Computed values

cinnabar cadmium(II) telluride (P3₁21, no. 152), using the HgTe cell parameters by HSE06@PBE => theoretical direct band gap 0.929 eV [experimental value: unstrained CdTe (F-43m): band gap 1.45 eV (bulk)]
cubic SrHfO3 (Pm-3m) by HSE06@PBE => theoretical direct band gap 5.857 eV [experimental value: SrHfO3 (Pnma): band gap 6.1 eV (film, spectroscopic ellipsometry)]
orthorhombic CrVO4 (Cmcm), -1% uniaxial strain along [001] by SCAN (remark: doubtful) => m_h* (harmonic average over directions) 2.095 m_e
orthorhombic MnFeCo₂ (Cmm2, no. 35) by revPBE => density of states N(E) averaged over approximately E_F ± 0.2 eV 1.268 states/eV per atom, spin polarization around the Fermi energy -11.61 %, maximum spin magnetic moment on a single atom 2.602 Bohr magnetons
SnSi3O8 (Immm) by HSE06@PBE => theoretical E_gap 5.58 eV
BaNiSTe (Pmm2), at 1 GPa by DFT-PBE (remark: doubtful: the average over energy may be far from the value at the Fermi level itself, and can even change the other way) => density of states N(E) averaged over approximately E_F ± 0.2 eV 0.587 states/eV per atom
cubic Ba₂ZnTeO₆ (Fm3̄m, no. 225) by PET-OMAD-S (machine-learned potential) (remark: without LO-TO splitting) => highest Γ-point phonon frequency 663 cm^-1
rhombohedral BiInAsSb (R3m, no. 160) by DFT-PBEsol => density of states N(E) averaged over approximately E_F ± 0.2 eV 0.573 states/eV per atom
trigonal AuBiNF (P3m1, no. 156) by rev-vdW-DF2 => average volume per atom 18.6 Å³/atom
hexagonal WMoN₂Br₂ (P6̄m2, no. 187) by rev-vdW-DF2 => mass density 8.672 g/cm^3, mean NN distance 2.359 Å, lattice constant a 3.059 Å, c-axis length 11.05 Å, average of the 3 shortest interatomic distances from the N site 2.097 Å
tetragonal HfZrSe₄ (P4̄m2, no. 115) by DFT-PBE (remark: without LO-TO splitting) => highest Γ-point phonon frequency 224 cm^-1
monoclinic PbSi₃C₄ (Cm, no. 8), using the SnSi₃C₄ cell parameters by PW91 => m_e* 0.50 m_e
monoclinic Hf₂Ti₆CN₃ (C2/m, no. 12) by DFT-r2SCAN => min. Ti–1NN distance 2.091 Å, longest Ti bond length in the first coordination shell 2.164 Å
t-zirconium oxide, biaxially strained by +1.5% in the (110) plane by rigid-ion Morse (force field) (remark: doubtful) => average volume per atom 11.3 Å³/atom [experimental value: unstrained ZrO2 (P42/nmc): volume 11.13 Å³/atom (diffraction)]
Sr2HfZrO6 (Fm-3m) by DFT-PBEsol => average volume per atom 14.0 Å³/atom
α-anhydrous magnesium chloride, biaxially strained by +1.2% in the (0001) plane by MACE-MPA-0+D3(BJ) (machine-learned potential) => average volume per atom 22.2 Å³/atom [experimental value: unstrained MgCl2 (R-3m): volume 21.88 Å³/atom (diffraction)]